DFT results

## Rb3NaMo2O8 (space group P-3m1), Ta substituting for Mo, 1 in 6
rVV10 results
net spin magnetic moment per cell: 1 μ_B
largest on-site spin moment: 0.312 μ_B

## Mg5Y (space group P4/mmm, tetragonal), (101) surface, 13.3-Å-thick slab
PET-MAD-S 1.6 (machine-learned potential) results
specific surface energy: 0.91 J m⁻²

## BaSrTiSnO6 (space group F-43m)
WC results
average volume per atom: 13.1 Å^3/atom

## MoCu5 (space group P4/mmm, tetragonal), (110) surface, 7.2-Å-thick slab
DFT (PBEsol) results
specific surface energy: 2.07 J m⁻²

## monoclinic double perovskite Sr2CaMoO6, Sr-site Lu, 1 of 8 replaced
SOGGA11 results
calculated largest eigenvalue gap in the neighborhood of the Fermi level: 2.745 eV
calculated energy of the lowest unoccupied state relative to the highest occupied state: 0.000 eV
measured: undoped Sr2CaMoO6 (P21/c): band gap 2.7 eV (powder, diffuse reflectance)

## ZnHfN2 (space group P3m1, trigonal), (11-20) surface, 4.8-Å-thick slab
vdW-DF2 results
calculated Eg: 1.74 eV

## Y4ScP5 (space group I4/m, tetragonal), neutral native Y interstitial, 30-atom supercell, elemental reference states
DFT (PBEsol) results
energy of formation: 2.45 eV

## RbAgC2 (space group P4/mmm), (110) surface, 9.5 Å film
HSE06 hybrid DFT results
ionization potential: 5.60 eV

## K2HgGeSe4 (space group I-42m, tetragonal), (100) surface, 15.9-Å-thick slab
DFT (PBEsol) results
specific surface energy: 0.21 J m⁻²

## Nb4WGe3 (space group C2/c), neutral Ge vacancy (next to 8 Nb and 2 W), 32-atom cell
r2SCAN meta-GGA results
DOS within ~0.4 eV of EF: 0.541 states/eV per atom

## TiRhSi (space group Pnma), (100) surface, 9.3 Å film
r2SCAN meta-GGA results
DOS within ~0.2 eV of EF: 0.623 states/eV per atom

## FeRh2Pt (space group P4/mmm, tetragonal), neutral Fe vacancy, 32-site supercell
r2SCAN meta-GGA results
mean outward displacement of first-shell atoms from the defect site: -0.015 Å
largest displacement magnitude among host-lattice atoms: 0.019 Å